Computed values

When CsClF6 (R-3) (+1.6% biaxial strain in the (0001) plane) is calculated with HSE06, the calculated Eg is 4.60 eV.
When InAlB2N4 (Pm, no. 6) (on the lattice of GaAlB2N4) is calculated with evGW@r2SCAN, the calculated Eg is 4.54 eV.
When Cu2Zn3O5 (R3m, no. 160) is calculated with LDA, the density of states N(E) averaged over approximately EF ± 0.2 eV is 0.556 states/eV per atom.
When HfZrLi2 (P4mm, no. 99) is calculated with HSE06, the mean atomic volume is 21.7 Å3/atom.
We ran HSE06 on Cu8Co (I4/mmm) and found that its magnetization M is 0.21 Bohr magnetons per atom.
We ran HSEsol on NbGa (Cmcm, no. 63) (remark: without LO-TO splitting) and found that its highest Γ-point phonon frequency is 312 cm⁻¹.
We ran HSE06 on CaRuO4 (I41/a, no. 88) (-1% biaxial strain in the (001) plane) and found that its magnetization M is 0.00 Bohr magnetons per atom.
We ran PBEsol on MgZn3S4 (P-4m2, no. 115) (on the lattice of CdZn3S4) and found that its lowest zone-center optical phonon frequency (negative if imaginary) is 70.78 cm⁻¹, its direction-averaged optical dielectric constant is 5.548, its zero-frequency electronic refractive index (directional average) is 2.355 and its extraordinary minus ordinary refractive index is -0.026.
When Ta5V2 (R-3m, no. 166) is calculated with r²SCAN, the ρph(300 K) in the ab plane is 32.46 micro-ohm cm, the phonon-limited resistivity along the c axis at 300 K is 30.00 micro-ohm cm, the electron-phonon coupling strength λ is 1.075 and the electronic MFP λe (T = 300 K) is 2.211 nm.
We ran HSE06 on Li2SnO3 (Cmmm, no. 65) (+2.4% uniaxial strain along [100], other dimensions held) and found that its calculated direct gap Eg,dir is 4.217 eV, its strain energy per atom is 5.177 meV per atom and its longitudinal stress in uniaxial tension (+) or compression (−) is 6.404 GPa.
As measured, unstrained PtTe2 (P-3m1) has a volume of 24.43 Å³/atom (diffraction). We ran optB86b-vdW on moncheite (PtTe2) (+1% uniaxial strain along [11-20]) and found that its mean atomic volume is 25.1 Å3/atom.
When Mg5S3Se2 (Cm, no. 8) (+2.4% biaxial strain in the (001) plane) is calculated with PBEsol, the lowest zone-center optical phonon frequency (negative if imaginary) is 68.44 cm⁻¹, the direction-averaged optical dielectric constant is 4.430 and the zero-frequency electronic refractive index (directional average) is 2.105.
We ran AM05 on Y4ScAlN6 (C2/m, no. 12) and found that its mean atomic volume is 13.0 Å3/atom.
We ran WC on Sc4AgAl3 (Pmmm, no. 47) and found that its density of states N(E) averaged over approximately EF ± 0.2 eV is 0.710 states/eV per atom.
We ran PBEsol on Mn4Al3Ge (P4/mmm) and found that its S-wave velocity of the polycrystalline material is 3.306 km/s and its Debye characteristic temperature from elastic data is 478.1 K.
We ran HSE03 on Sc3NiCu2 (P4/mmm, no. 123) and found that its density of states N(E) averaged over approximately EF ± 0.2 eV is 0.643 states/eV per atom.
When NiCu2Sn2 (P-6m2, no. 187) is calculated with r2SCAN-L, the mean atomic volume is 16.6 Å3/atom.
We ran optB86b-vdW on LaCu2Ni3 (P6/mmm, no. 191) and found that its density of states N(E) averaged over approximately EF ± 0.2 eV is 0.575 states/eV per atom.
We ran LDA on RhNiSi4 (R-3m, no. 166) and found that its density of states N(E) averaged over approximately EF ± 0.2 eV is 0.184 states/eV per atom.
We ran LDA on Li3SbSe2S2 (Fmm2, no. 42) and found that its formation energy per atom is -0.83 eV per atom.
When WMoRu6 (P-6m2, no. 187) is calculated with HSE06, the mean atomic volume is 13.8 Å3/atom.
When AgScZr2 (Pmm2) (on the lattice of MgScZr2) is calculated with LDA, the density of states N(E) averaged over approximately EF ± 0.2 eV is 1.427 states/eV per atom and the average vF is 2.050 10⁵ m/s.
When HgCd4Se4Te (Imm2, no. 44) is calculated with vdW-DF3-opt2, the mean atomic volume is 30.4 Å3/atom.
In the lab, unstrained PtAl2 (Fm-3m) shows a volume of 17.20 Å³/atom (diffraction). We ran MS1 on CaF2-type PtAl2 (-2.4% uniaxial strain along [111]) and found that its mean atomic volume is 17.0 Å3/atom.
We ran r2SCAN+D3(BJ) on Hf3SSe2Te3 (P3m1, no. 156) and found that its density of states N(E) averaged over approximately EF ± 0.2 eV is 0.157 states/eV per atom.
We ran SCAN on rock-salt AlAs (Fm-3m) and found that its density of states N(E) averaged over approximately EF ± 0.2 eV is 0.366 states/eV per atom, its average vF is 7.660 10⁵ m/s and its energy relative to zinc blende is 358.5 meV per atom.
When MgSc2SiN4 (I-42m, no. 121) is calculated with PBEsol, the static εr is 11.6.
We ran HSE06 on LaIrZn (P-6m2, no. 187) (+2.4% uniaxial strain along [1-100], other dimensions held) and found that its density of states N(E) averaged over approximately EF ± 0.2 eV is 0.417 states/eV per atom, its average vF is 5.009 10⁵ m/s, its strain energy per atom is 4.806 meV per atom and its longitudinal stress in uniaxial tension (+) or compression (−) is 2.679 GPa.
We ran r²SCAN on RuCu4Al5 (P4/mmm) and found that its formation energy per atom is -0.35 eV per atom.
We ran HISS on MgAl3 (I4/mmm) (on the lattice of VAl3) (remark: without LO-TO splitting) and found that its highest Γ-point phonon frequency is 427 cm⁻¹.
We ran HSE06 on NiAu8 (I4/mmm, no. 139) and found that its bulk modulus K is 150 GPa.
We ran PBEsol+D3(BJ) on Cd2HgSSe2 (P3m1, no. 156) and found that its bulk modulus K is 59 GPa.